Calculated properties

We ran a calculation of Ce³⁺'s light (PBEsol ΔSCF and a learned potential's force constants) on CaP₂SO₉ (P2₁) and found that its Ce³⁺ emission bandwidth at room temperature (each of the two bands) is 156 meV. When hurlbutite (CaBe₂(PO₄)₂) is calculated with a calculation of Ce³⁺'s light (PBEsol ΔSCF and a learned potential's force constants), the Ce³⁺ emission bandwidth at room temperature (each of the two bands) is 177 meV. We ran a calculation of Ce³⁺'s light (PBEsol ΔSCF and a learned potential's force constants) on SrLaBrF₄ (R3m) and found that its Ce³⁺ emission bandwidth at room temperature (each of the two bands) is 251 meV. We ran a calculation of Ce³⁺'s light (PBEsol ΔSCF and a learned potential's force constants) on LaBr₂F (P6₃/mmc) and found that its Ce³⁺ emission bandwidth at room temperature (each of the two bands) is 164 meV. When Ca(PF₆)F (P1̄) is calculated with a calculation of Ce³⁺'s light (PBEsol ΔSCF and a learned potential's force constants), the Ce³⁺ emission bandwidth at room temperature (each of the two bands) is 183 meV. When PbFCl-type strontium bromide fluoride is calculated with a calculation of Ce³⁺'s light (PBEsol ΔSCF and a learned potential's force constants), the Ce³⁺ emission bandwidth at room temperature (each of the two bands) is 245 meV.